Calculated properties

Task: estimate the r²SCAN result for monoclinic francium silver fluoride FrAgF5 (C2/m, monoclinic) (+2% biaxial strain in the (010) plane, other dimensions held).
Answer: lowest optical phonon at the zone centre (negative if imaginary) 39.75 cm⁻¹

Task: estimate the SG4 result for CaCl2-type PtO2 (-4.5% uniaxial strain along [001], other dimensions held) (remark: without LO-TO splitting).
Answer: highest zone-center phonon frequency 743 cm-1
Measurements on unstrained PtO2 (α, P-3m1) find a highest zone-centre phonon of 560 cm⁻¹ (Eg, highest of Raman-active modes only, Raman scattering).

Q: What does HSE give for cubic intermetallic HfPtNiCu (F-43m, cubic) (remark: without LO-TO splitting)?
A: The highest zone-center phonon frequency is 175 cm-1.

Task: estimate the GGA-PBEsol result for cubic intermetallic HfZn7 (Fm-3m, cubic) (remark: without LO-TO splitting).
Answer: highest zone-center phonon frequency 209 cm-1

Task: estimate the BEEF-vdW result for NbSn3S8 (P-3m1).
Answer: volume 25.0 Å³/atom

Task: estimate the revTPSS result for cubic intermetallic ScZrRuCu (F-43m, cubic).
Answer: volume 16.7 Å³/atom

Q: What does mBEEF give for trigonal Sr3OS2 (P-3m1, trigonal)?
A: The volume is 24.3 Å³/atom.

Q: What does MS0 give for tetragonal silver mercury tin sulfide Ag2HgSnS4 (I-42m, tetragonal)?
A: The volume is 24.8 Å³/atom.

Task: estimate the GGA-PBEsol result for HfTiPd2W2 (Imm2) (+2.25% uniaxial strain along [010]).
Answer: lowest optical phonon at the zone centre (negative if imaginary) -41.71 cm⁻¹

Q: What does GGA-PBEsol give for tetragonal ordered Hg0.5Zn0.5Se0.25Te0.75 (P-4m2, tetragonal)?
A: The volume is 29.6 Å³/atom.

Task: estimate the PET-OMat-S (machine-learned potential) result for trigonal SrGe2Se3 (P-3m1, trigonal).
Answer: formation energy -0.77 eV/atom

Task: estimate the GGA-PBEsol result for cubic ordered Zr0.75Ti0.25O2 (P-43m, cubic) (remark: without LO-TO splitting).
Answer: highest zone-center phonon frequency 725 cm-1

Task: estimate the HSE result for orthorhombic intermetallic ScNb5 (Cmmm, orthorhombic) (remark: doubtful: it includes the strain energy of another functional's geometry).
Answer: formation energy 0.12 eV/atom

Q: What does GGA-PBEsol give for tetragonal niobium iron nickel silicide NbFeNiSi2 (I-4m2, tetragonal)?
A: The volume is 12.6 Å³/atom.

Task: estimate the TPSSh result for Cd2Zn2SeTe3 (Pmm2).
Answer: theoretical smallest direct gap 1.465 eV

Task: estimate the rSCAN result for trigonal Ba3O2S (P-3m1, trigonal) (remark: doubtful: it includes the strain energy of another functional's geometry).
Answer: formation energy -2.52 eV/atom

Task: estimate the r²SCAN result for orthorhombic TeO2 (P2_12_12_1, orthorhombic).
Answer: lattice constant a 4.407 Å, lattice constant c 8.762 Å, density 5.636 g/cm³ and mean distance to the nearest neighbour 1.875 Å
In the lab, it shows a = 4.343 Å (single crystal, 296 K, single-crystal X-ray diffraction, on the paper's own axes). In the lab, TeO2 (paratellurite, P41212) shows a density of 6 g/cm³ (293 K).

Q: What does GGA-PBEsol give for trigonal GaB3As3Bi (P3m1, trigonal)?
A: The volume is 17.3 Å³/atom.

Q: What does LAK give for tetragonal ordered Hf0.5Zr0.5Au (P4mm, tetragonal)?
A: The formation energy is -0.54 eV/atom.

Task: estimate the HSE result for rhombohedral ordered ZnS0.8Se0.2 (R3m, rhombohedral).
Answer: theoretical smallest direct gap 2.744 eV

Q: What does PET-OMAD-S (machine-learned potential) give for Al2CO (P-4m2) (+2% biaxial strain in the (001) plane)?
A: The volume is 11.1 Å³/atom.

Task: estimate the GGA-PBEsol result for rhombohedral barium gold nitride Ba2AuN (R-3m, rhombohedral).
Answer: elastic constant C33 81.89 GPa, elastic constant C44 25.72 GPa, Poisson's ratio (Hill average) 0.312, longitudinal speed of sound in a polycrystal 2.984 km/s, transverse speed of sound in a polycrystal 1.560 km/s and elastic Debye temperature 173.5 K

Task: estimate the GGA-PBEsol result for tetragonal NaBa2SbO (P4/mmm, tetragonal).
Answer: shear modulus (Hill average) 29.59 GPa, Young's modulus (Hill average) 72.38 GPa, elastic constant C11 88.75 GPa, elastic constant C12 24.64 GPa, elastic constant C13 24.45 GPa and elastic constant C33 69.96 GPa

Task: estimate the HSEsol result for trigonal BaSi2 (P-3m1, trigonal).
Answer: theoretical band gap 0.00 eV
Experimentally, BaSi2 (orthorhombic) has a band gap of 1.3 eV (polycrystal, resistivity vs temperature).